Calculated properties

DFT-PBE gives GeHf2O6 (C2) (+1.2% biaxial strain in the (100) plane) an a-axis length of 9.915 Å, a unit-cell parameter b of 6.100 Å, a c of 6.471 Å, a D_calc of 4.462 g cm⁻³, an average nearest-neighbour interatomic distance of 1.842 Å and a d_min(O–first shell) of 1.759 Å.

DFT-PBEsol predicts that HfVTiN3 (P3m1) has an a-axis length of 3.039 Å, a c of 7.301 Å, a D_calc of 9.081 g cm⁻³ and an average nearest-neighbour interatomic distance of 2.116 Å.

DFT-PBE gives ordered Mg0.6Zn0.4O (R-3m) (+1.5% uniaxial strain along [0001]) an a-axis length of 3.021 Å, a c of 37.66 Å, a D_calc of 4.749 g cm⁻³, an average nearest-neighbour interatomic distance of 2.140 Å, a d_min(Mg–first shell) of 2.122 Å and a first-shell Mg bond distance (max.) of 2.141 Å.

DFT-PBEsol gives YSc2In2N5 (R3m) (+2% biaxial strain in the (0001) plane) an a-axis length of 3.360 Å, a c of 38.97 Å, a D_calc of 6.255 g cm⁻³, an average nearest-neighbour interatomic distance of 2.312 Å, a d_min(Sc–first shell) of 2.270 Å and a first-shell Sc bond distance (max.) of 2.329 Å.

In experiments on ZrNi2 (Fd-3m), a = 6.925 Å (diffraction). DFT-PBEsol predicts that C15 ZrNi2 has an a-axis length of 6.873 Å, a D_calc of 8.534 g cm⁻³, an average nearest-neighbour interatomic distance of 2.570 Å, a d_min(Zr–first shell) of 2.850 Å and a first-shell Zr bond distance (max.) of 2.976 Å.

DFT-PBE gives ordered Ta0.75Nb0.25C (Cmmm) an a-axis length of 6.341 Å, a unit-cell parameter b of 8.949 Å, a c of 3.169 Å, a D_calc of 12.63 g cm⁻³, an average nearest-neighbour interatomic distance of 2.233 Å and a d_min(C–first shell) of 2.227 Å.

DFT-PBE gives ZrTiN2O (Cc) (-3% biaxial strain in the (001) plane) an a-axis length of 8.816 Å, a unit-cell parameter b of 5.253 Å, a c of 5.831 Å, a D_calc of 5.312 g cm⁻³, an average nearest-neighbour interatomic distance of 1.935 Å and a d_min(O–first shell) of 1.961 Å.

rev-vdW-DF2 gives FeZnTe2 (P-4m2) an a-axis length of 4.041 Å, a c of 6.089 Å, a D_calc of 6.287 g cm⁻³, an average nearest-neighbour interatomic distance of 2.660 Å, a d_min(Te–first shell) of 2.660 Å and a first-shell Te bond distance (max.) of 2.660 Å.

DFT-PBEsol gives ZnBi (Pbca) (+1.6% biaxial strain in the (001) plane) an a-axis length of 6.482 Å, a unit-cell parameter b of 8.071 Å, a c of 8.171 Å, a D_calc of 8.526 g cm⁻³, an average nearest-neighbour interatomic distance of 2.696 Å and a d_min(Bi–first shell) of 2.742 Å.

DFT-PBEsol gives TaW2O8 (Amm2) (-0.8% uniaxial strain along [010]) an a-axis length of 3.804 Å, a unit-cell parameter b of 6.495 Å, a c of 10.30 Å, a D_calc of 8.834 g cm⁻³, an average nearest-neighbour interatomic distance of 1.912 Å and a d_min(O–first shell) of 1.893 Å.

As measured, TiSi2 (Fddd) has a density of 4 g/cm³ (300 K). DFT-PBE gives titanium disilicide (TiSi2) (Immm) an a-axis length of 2.965 Å, a unit-cell parameter b of 3.413 Å, a c of 8.415 Å, a D_calc of 4.056 g cm⁻³ and an average nearest-neighbour interatomic distance of 2.644 Å.

DFT-PBE gives ordered Hf0.5Zr0.25Ti0.25O2 (P2) (+0.8% uniaxial strain along [001]) an a-axis length of 5.593 Å, a unit-cell parameter b of 5.588 Å, a c of 5.969 Å, a D_calc of 6.317 g cm⁻³, an average nearest-neighbour interatomic distance of 2.018 Å and a d_min(O–first shell) of 1.971 Å.

DFT-PBE predicts that PtAgCu2 (R-3m) (+0.8% uniaxial strain along [0001]) has an a-axis length of 2.763 Å, a c of 52.81 Å, a D_calc of 12.28 g cm⁻³, an average nearest-neighbour interatomic distance of 2.707 Å, a d_min(Pt–first shell) of 2.675 Å and a first-shell Pt bond distance (max.) of 2.763 Å.

PBE+D3(BJ) predicts that ordered RuCl1.5Br1.5 (Pm) (+1% biaxial strain in the (001) plane) has an a-axis length of 6.359 Å, a unit-cell parameter b of 5.789 Å, a c of 10.79 Å, a D_calc of 4.585 g cm⁻³, an average nearest-neighbour interatomic distance of 2.414 Å and a d_min(Ru–first shell) of 2.361 Å.

PBE+U gives Sr3InCoO6 (R-3c) an a-axis length of 9.681 Å and a c of 11.19 Å.

DFT-PBEsol predicts that a freestanding sheet of chromium oxybromide (CrOBr) has an a-axis length of 3.257 Å, a unit-cell parameter b of 3.834 Å, an average nearest-neighbour interatomic distance of 2.128 Å, a thickness excluding van der Waals radii of 5.321 Å, a d_min(Br–first shell) of 2.452 Å and a first-shell Br bond distance (max.) of 2.452 Å.

DFT-r2SCAN gives ZrMo3N4 (P-3m1) (at 12 GPa) an a-axis length of 2.863 Å, a c of 11.42 Å, a D_calc of 8.914 g cm⁻³, an average nearest-neighbour interatomic distance of 2.161 Å, a d_min(Mo–first shell) of 2.138 Å and a first-shell Mo bond distance (max.) of 2.175 Å.

DFT-PBEsol gives NbMoN2 (P-3m1) (-1.5% biaxial strain in the (0001) plane) an a-axis length of 2.885 Å, a c of 11.02 Å, a D_calc of 9.067 g cm⁻³, an average nearest-neighbour interatomic distance of 2.147 Å, a d_min(Mo–first shell) of 2.126 Å and a first-shell Mo bond distance (max.) of 2.158 Å.

Measurements on LaTe (Fm-3m) find a = 6.41 Å (rock-salt) and a density of 6.68 g/cm³ (cubic, theoretical density). DFT-PBEsol predicts that rock salt lanthanum monotelluride (Fm-3m) has an a-axis length of 6.389 Å, a D_calc of 6.788 g cm⁻³ and an average nearest-neighbour interatomic distance of 3.194 Å.

PBE+D3(BJ) gives Zn2NCl (P3m1) an a-axis length of 3.444 Å, a c of 6.463 Å, a D_calc of 4.508 g cm⁻³, an average nearest-neighbour interatomic distance of 2.055 Å, a d_min(N–first shell) of 1.884 Å and a first-shell N bond distance (max.) of 2.006 Å.

When BeCl2 (Ibam) is measured, a = 5.285, b = 9.807, c = 5.227 Å (diffraction, on the paper's own axes). When unstrained BeCl2 (α' (metastable, orthorhombic body-centred, SiS2 type), Ibam) is measured, the density is 1.899 g/cm³. r²SCAN+D3(BJ) gives SiS2-type beryllium chloride (+1.5% uniaxial strain along [001]) an a-axis length of 5.151 Å, a unit-cell parameter b of 9.622 Å, a c of 5.279 Å, a D_calc of 2.029 g cm⁻³, an average nearest-neighbour interatomic distance of 2.031 Å and a d_min(Be–first shell) of 2.031 Å.

DFT-PBEsol gives ordered In0.5Ga0.5P (P3m1) (-3% biaxial strain in the (0001) plane) an a-axis length of 3.867 Å, a c of 13.39 Å, a D_calc of 4.721 g cm⁻³, an average nearest-neighbour interatomic distance of 2.396 Å, a d_min(In–first shell) of 2.461 Å and a first-shell In bond distance (max.) of 2.532 Å.

r²SCAN+D3(BJ) predicts that ordered Zr0.5Ti0.5I4 (C2) has an a-axis length of 13.53 Å, a unit-cell parameter b of 8.277 Å, a c of 7.021 Å, a D_calc of 4.874 g cm⁻³, an average nearest-neighbour interatomic distance of 2.717 Å and an angle β between the conventional lattice vectors a and c of 90.48 degrees.

DFT-PBE gives ordered Hf0.2Zr0.4Ti0.4N (C2/m) (+1% biaxial strain in the (001) plane) an a-axis length of 10.06 Å, a unit-cell parameter b of 4.519 Å, a c of 7.053 Å, a D_calc of 7.752 g cm⁻³, an average nearest-neighbour interatomic distance of 2.193 Å and a d_min(N–first shell) of 2.161 Å.

DFT-PBEsol gives ordered Sn0.5Ge0.5O2 (Cmmm) (-1.2% uniaxial strain along [010]) an a-axis length of 6.446 Å, a unit-cell parameter b of 6.481 Å, a c of 3.066 Å, a D_calc of 6.621 g cm⁻³, an average nearest-neighbour interatomic distance of 1.929 Å and a d_min(Ge–first shell) of 1.887 Å.

DFT-PBE predicts that Sc2In3GaN6 (P4mm) (+1.2% uniaxial strain along [001]) has an a-axis length of 3.238 Å, a c of 13.92 Å, a D_calc of 6.690 g cm⁻³, an average nearest-neighbour interatomic distance of 2.221 Å, a d_min(Sc–first shell) of 2.121 Å and a first-shell Sc bond distance (max.) of 2.430 Å.

DFT-PBE predicts that Pd2Ni5Au3B2 (F-43m) has an a-axis length of 10.68 Å.

DFT-r2SCAN gives IrNi3Si4 (Cc) (-0.8% uniaxial strain along [001]) an a-axis length of 6.532 Å, a unit-cell parameter b of 10.61 Å, a c of 6.625 Å, a D_calc of 7.954 g cm⁻³, an average nearest-neighbour interatomic distance of 2.297 Å and a d_min(Ir–first shell) of 2.342 Å.

rev-vdW-DF2 predicts that TaMoS4 (P-6m2) (+0.75% biaxial strain in the (0001) plane) has an a-axis length of 3.271 Å, a c of 12.21 Å, a D_calc of 5.948 g cm⁻³, an average nearest-neighbour interatomic distance of 2.449 Å, a d_min(Ta–first shell) of 2.465 Å and a first-shell Ta bond distance (max.) of 2.465 Å.

As measured, unstrained Mo2N (tetragonal, I41/amd) has a = 4.21, c = 8.06 Å. As measured, unstrained Mo2N (β, tetragonal, I41/amd) has a density of 9.3 g/cm³. DFT-PBEsol gives tetragonal dimolybdenum nitride (-0.5% biaxial strain in the (001) plane) an a-axis length of 4.195 Å, a c of 7.999 Å, a D_calc of 9.716 g cm⁻³, an average nearest-neighbour interatomic distance of 2.079 Å, a d_min(N–first shell) of 2.079 Å and a first-shell N bond distance (max.) of 2.099 Å.

DFT-PBEsol gives Nd2NiO4 (Fmmm) an a-axis length of 5.276 Å, a unit-cell parameter b of 5.331 Å, a c of 12.17 Å, a D_calc of 7.978 g cm⁻³, an average nearest-neighbour interatomic distance of 2.066 Å and a d_min(Nd–first shell) of 2.264 Å.

PBE+U gives Fe7PbO12 (C2/m) an a-axis length of 10.76 Å, a unit-cell parameter b of 7.533 Å, a c of 7.525 Å and an angle β between the conventional lattice vectors a and c of 134.3 degrees.